Computed values

* Sr3Sb4O13 in R3m: r²SCAN mean atomic volume 14.3 Å3/atom
* Mn3Sn in Pm-3m: r²SCAN mean atomic volume 17.0 Å3/atom; vs experimental value: Mn3Sn (P63/mmc): volume = 15.77 Å³/atom (diffraction)